Computed values

HSE06 hybrid DFT predicts that Y2ThSiON4 (space group Cmc21) has a theoretical least direct gap of 3.03 eV and a theoretical band gap with spin-orbit coupling of 2.95 eV. HSE06 hybrid DFT gives Cd2(SH)SBr (space group P21/m) a theoretical least direct gap of 2.96 eV and a theoretical band gap with spin-orbit coupling of 2.91 eV. HSE06 hybrid DFT predicts that SrHfSiO5 (space group C2/c) has a theoretical least direct gap of 6.52 eV. HSE06 hybrid DFT predicts that Lu2Ti3O7S2 (space group Pbcm) has a theoretical least direct gap of 1.87 eV, a theoretical band gap with spin-orbit coupling of 1.81 eV, a density of 5.06 g/cm³ and an energy above competing phases of 25 meV/atom. HSE06 hybrid DFT predicts that GdSeI (space group Pmmn) has a theoretical least direct gap of 3.11 eV. HSE06 hybrid DFT predicts that Sr3La(CN2)2F5 (space group Cm) has a theoretical least direct gap of 5.63 eV, a density of 4.41 g/cm³ and an energy above competing phases of 17 meV/atom. r2SCAN+rVV10 gives Zr2N2Te (space group I4/mmm) a theoretical least direct gap of 1.44 eV. HSE06 hybrid DFT predicts that Rb2MgSnS4 (space group I-42m) has a theoretical least direct gap of 3.60 eV. HSE06 hybrid DFT predicts that LiAlSi2N4 (space group Pc) has a theoretical least direct gap of 6.34 eV, a density of 3.14 g/cm³ and an energy above competing phases of 1 meV/atom. HSE06+D3 gives LuAl2Te2S2 (space group R-3m) a theoretical least direct gap of 2.75 eV, a theoretical band gap with spin-orbit coupling of 2.10 eV, a density of 4.88 g/cm³ and an energy above competing phases of 59 meV/atom. HSE06 hybrid DFT predicts that CaLa2SnO6 (calcium lanthanum tin oxide) (space group P21/c) has a theoretical least direct gap of 6.18 eV. r2SCAN+rVV10 gives Ba3GeO (space group R-3c) a theoretical least direct gap of 0.25 eV. Measurements on Ba3GeO (Pnma) find an optical gap of 0.58 eV (at an unstated temperature, by diffuse reflectance, on a polycrystal). HSE06 hybrid DFT predicts that clinopyroxene zinc metasilicate (space group C2/c) has a theoretical least direct gap of 5.71 eV. HSE06 hybrid DFT gives YScWN4 (yttrium scandium tungsten nitride) (space group Pnma) a theoretical least direct gap of 3.32 eV and a theoretical band gap with spin-orbit coupling of 3.13 eV. HSE06 hybrid DFT gives K2HgO2 (potassium mercury oxide) (space group I4/mmm) a theoretical least direct gap of 3.71 eV and a theoretical band gap with spin-orbit coupling of 3.35 eV. HSE06 hybrid DFT gives calcium hafnate (space group Im-3) a theoretical least direct gap of 5.98 eV. HSE06 hybrid DFT gives beryllium aluminate (space group Pnma) a theoretical least direct gap of 8.38 eV. In the lab, BeAl2O4 (Pnma) shows a band gap of 9.0 eV (chrysoberyl, single crystal). HSE06 hybrid DFT gives HoPaO4 (holmium protactinium oxide) (space group P42/mmc) (remark: 4f levels left out) a theoretical least direct gap of 4.68 eV. r2SCAN meta-GGA predicts that Ba2LuHfHO5 (space group Pmc21) has a theoretical least direct gap of 4.05 eV. HSE06 hybrid DFT predicts that CoScCrO4 (cobalt scandium chromium oxide) (space group P4122) has a theoretical least direct gap of 3.90 eV. HSE06 hybrid DFT predicts that Li2Mg3SnP4 (lithium magnesium tin phosphide) (space group P-42m) has a theoretical least direct gap of 1.85 eV and a theoretical band gap with spin-orbit coupling of 1.66 eV. HSE06 hybrid DFT gives LiBSe2 (space group I-42d) a theoretical least direct gap of 2.76 eV and a theoretical band gap with spin-orbit coupling of 2.72 eV. r2SCAN+U gives Sc2V3O6 (scandium vanadium oxide) (space group Pnma) a theoretical least direct gap of 1.59 eV. HSE06 hybrid DFT predicts that NaBa2AgTe2F2 (space group P-4m2) has a theoretical least direct gap of 2.76 eV and a density of 5.52 g/cm³.